Within HSE06 hybrid DFT, BeSiO3 [Cc, no. 9] is found to have a calculated smallest direct band-gap energy Eg,dir of 7.53 eV.
Within HSE06 hybrid DFT, Al6CrO12 [R-3] is found to have a calculated smallest direct band-gap energy Eg,dir of 2.14 eV.
Within HSE06 hybrid DFT, RbTaNb2O8 [Cmcm] is found to have a calculated smallest direct band-gap energy Eg,dir of 4.36 eV.
rhombohedral lanthanum aluminum oxide [R-3c, no. 167] was studied in HSE06 hybrid DFT, where its calculated smallest direct band-gap energy Eg,dir equals 5.37 eV. As measured, LaAlO3 (R-3c) has a band gap of 5.6 eV (single crystal, optical measurement).
Within HSE06 hybrid DFT, GeO2 [Pa-3] is found to have a calculated smallest direct band-gap energy Eg,dir of 3.19 eV, a calculated E_gap with SO coupling of 3.18 eV, a calculated density of 6.77 g/cm^3 and a decomposition energy (negative if stable) of 249 meV atom⁻¹. Measurements on GeO2 (amorphous) find an optical gap of 5.6 eV (absorption edge, fused glass). Measurements on GeO2 (phase not stated) find a density of 4.228 g/cm³ (given as specific gravity). Measurements on GeO2 (rutile, P42/mnm) find a band gap of 4.68 eV.
SnGe8S12 [P312, no. 149] was studied in r2SCAN meta-GGA, where its calculated smallest direct band-gap energy Eg,dir equals 0.85 eV.
CdTiO3 [Pnma] was studied in HSE06+D3, where its calculated smallest direct band-gap energy Eg,dir equals 3.81 eV and its calculated density equals 6.49 g/cm^3. As measured, it has a band gap of 2.8 eV (powder, diffuse reflectance) and a density of 6.5 g/cm³ (orthorhombic, 298 K).
CdIn2GeN4 [Pmn2_1, no. 31] was studied in HSE06 hybrid DFT, where its calculated smallest direct band-gap energy Eg,dir equals 1.44 eV, its calculated E_gap with SO coupling equals 1.44 eV, its calculated density equals 6.86 g/cm^3 and its decomposition energy (negative if stable) equals 63 meV atom⁻¹.
Hf5Pt2Cu3In3Sn2 [R3m, no. 160] was studied in HSE06 hybrid DFT, where its calculated smallest direct band-gap energy Eg,dir equals 0.71 eV and its calculated E_gap with SO coupling equals 0.08 eV.
Within HSE06 hybrid DFT, magnesium molybdate (MgMoO4) [R-3, no. 148] is found to have a calculated smallest direct band-gap energy Eg,dir of 5.32 eV and a calculated E_gap with SO coupling of 5.26 eV. As measured, MgMoO4 (C2/m) has an optical gap of 4.97 eV (the energy at which the edge's Urbach tails converge, from 100 to 500 K, by optical absorption, on a single crystal).
Within r²SCAN+U, potassium molybdenum oxide (K3MoO5) [P2_1/c, no. 14] is found to have a calculated smallest direct band-gap energy Eg,dir of 1.64 eV.
CuZn2InO4 [P-3m1] was studied in HSE06 hybrid DFT, where its calculated smallest direct band-gap energy Eg,dir equals 2.45 eV.
Ag2BeGeS4 [Pmn2_1, no. 31] was studied in HSE06 hybrid DFT, where its calculated smallest direct band-gap energy Eg,dir equals 2.12 eV, its calculated E_gap with SO coupling equals 2.12 eV, its calculated density equals 4.43 g/cm^3 and its decomposition energy (negative if stable) equals 26 meV atom⁻¹.
Within HSE06 hybrid DFT, Sr4SiTeSe [Cc, no. 9] is found to have a calculated smallest direct band-gap energy Eg,dir of 1.52 eV.
lanthanum copper arsenide (La3Cu3As4) [I-43d, no. 220] was studied in HSE06 hybrid DFT, where its calculated smallest direct band-gap energy Eg,dir equals 0.92 eV and its calculated E_gap with SO coupling equals 0.86 eV.
Within r2SCAN meta-GGA, RuSbAs [Pmn2_1, no. 31] is found to have a calculated smallest direct band-gap energy Eg,dir of 0.85 eV.
Within HSE06 hybrid DFT, KVO3·H2O [P212121] is found to have a calculated smallest direct band-gap energy Eg,dir of 4.82 eV.
Within HSEsol, Bi3AsSe3 [P2_1/m, no. 11] is found to have a calculated smallest direct band-gap energy Eg,dir of 0.72 eV, a calculated density of 7.62 g/cm^3 and a decomposition energy (negative if stable) of 48 meV atom⁻¹.
Within HSE06 hybrid DFT, potassium gallium fluoride (KGa3F8) [P4/nmm, no. 129] is found to have a calculated smallest direct band-gap energy Eg,dir of 4.61 eV and a calculated E_gap with SO coupling of 4.57 eV.
Within HSE06 hybrid DFT, Zn2AsI [I-42d, no. 122] is found to have a calculated smallest direct band-gap energy Eg,dir of 2.30 eV.
copper scandium oxide (CuSc3O6) [Ibca, no. 73] was studied in r2SCAN meta-GGA, where its calculated smallest direct band-gap energy Eg,dir equals 1.03 eV.
ScSeS [P-1] was studied in HSE06 hybrid DFT, where its calculated smallest direct band-gap energy Eg,dir equals 1.99 eV.
Within HSE06 hybrid DFT, gallium aluminum nitride (GaAl2N3) [Cmc2_1, no. 36] is found to have a calculated smallest direct band-gap energy Eg,dir of 4.80 eV, a calculated E_gap with SO coupling of 4.79 eV, a calculated density of 4.29 g/cm^3 and a decomposition energy (negative if stable) of 2 meV atom⁻¹. In experiments on GaAl2N3 (alloy, P63mc), the band gap is 4.87 eV (film, optical transmittance and reflectance).
thulium bismuth oxide (Tm3Bi13O24) [P1, no. 1] was studied in HSE06 hybrid DFT (remark: 4f levels left out), where its calculated smallest direct band-gap energy Eg,dir equals 3.44 eV.